First-principles data

## BaNpO$_{4}$(OH)·H$_{2}$O (P$\bar{1}$)
r2SCAN results
ε$_{inf}$: 3.28
ionic contribution to the dielectric constant: 6.20
index of refraction: 1.81
refractive index anisotropy (Δn): 0.101
below-bandgap Fresnel reflectance: 0.083
electronic polarizability α$_{e}$: 14.9 Å³ per formula unit

## Ge$_{7}$Si$_{25}$ (P1)
r2SCAN results
ε$_{inf}$: 12.3
ionic contribution to the dielectric constant: 0.01
index of refraction: 3.51
refractive index anisotropy (Δn): 0.006
below-bandgap Fresnel reflectance: 0.309
electronic polarizability α$_{e}$: 125 Å³ per formula unit

## SrLaFeRuO6 (Pc)
r²SCAN+U and HSE06 results
ε$_{inf}$: 6.19
ionic contribution to the dielectric constant: 21.0
index of refraction: 2.49
refractive index anisotropy (Δn): 0.055
below-bandgap Fresnel reflectance: 0.182
electronic polarizability α$_{e}$: 18.5 Å³ per formula unit

## V2(SO4)3 (C2/c)
HSE06 results
ε$_{inf}$: 3.13
index of refraction: 1.77
refractive index anisotropy (Δn): 0.061
below-bandgap Fresnel reflectance: 0.077
electronic polarizability α$_{e}$: 19.8 Å³ per formula unit

## CsC$_{3}$ON$_{3}$ (P2$_{1}$/c)
HSE06 results
ε$_{inf}$: 2.56
index of refraction: 1.60
refractive index anisotropy (Δn): 0.272
below-bandgap Fresnel reflectance: 0.053
electronic polarizability α$_{e}$: 11.7 Å³ per formula unit

## ZrSrO$_{3}$ (Cmcm)
HSE06 results
ε$_{inf}$: 4.01
index of refraction: 2.00
refractive index anisotropy (Δn): 0.015
below-bandgap Fresnel reflectance: 0.112
electronic polarizability α$_{e}$: 8.33 Å³ per formula unit

## M-TaGdO$_{4}$
PBEsol results
ε$_{inf}$: 4.91
ionic contribution to the dielectric constant: 15.5
index of refraction: 2.22
refractive index anisotropy (Δn): 0.133
below-bandgap Fresnel reflectance: 0.143
electronic polarizability α$_{e}$: 10.1 Å³ per formula unit

## Mg$_{2}$GeO$_{4}$ (Fddd)
r2SCAN results
remark: has imaginary modes
ε$_{inf}$: 3.08
index of refraction: 1.75
refractive index anisotropy (Δn): 0.076
below-bandgap Fresnel reflectance: 0.075
electronic polarizability α$_{e}$: 7.59 Å³ per formula unit
highest polar LO phonon frequency: 834 1/cm
experiment: Mg2GeO4 (Fd-3m): refractive index = 1.769 (powder, at 589 nm, grain immersion in white light)

## K4PbO4 (P-1)
r2SCAN results
ε$_{inf}$: 2.91
ionic contribution to the dielectric constant: 4.75
index of refraction: 1.71
refractive index anisotropy (Δn): 0.030
below-bandgap Fresnel reflectance: 0.068
electronic polarizability α$_{e}$: 17.4 Å³ per formula unit

## TiZnN$_{2}$ (P3m1)
r2SCAN results
ε$_{inf}$: 10.7
ionic contribution to the dielectric constant: 190
index of refraction: 3.28
refractive index anisotropy (Δn): 0.494
below-bandgap Fresnel reflectance: 0.283
electronic polarizability α$_{e}$: 7.72 Å³ per formula unit

## SnNiO$_{3}$ (R$\bar{3}$)
r²SCAN+U and HSE06 results
ε$_{inf}$: 4.20
ionic contribution to the dielectric constant: 5.83
index of refraction: 2.05
refractive index anisotropy (Δn): 0.035
below-bandgap Fresnel reflectance: 0.118
electronic polarizability α$_{e}$: 6.88 Å³ per formula unit

## HoTlTe$_{2}$ (R$\bar{3}$m)
r²SCAN and r²SCAN+rVV10 results
ε$_{inf}$: 9.00
ionic contribution to the dielectric constant: 11.4
index of refraction: 3.00
refractive index anisotropy (Δn): 0.097
below-bandgap Fresnel reflectance: 0.250
electronic polarizability α$_{e}$: 23.4 Å³ per formula unit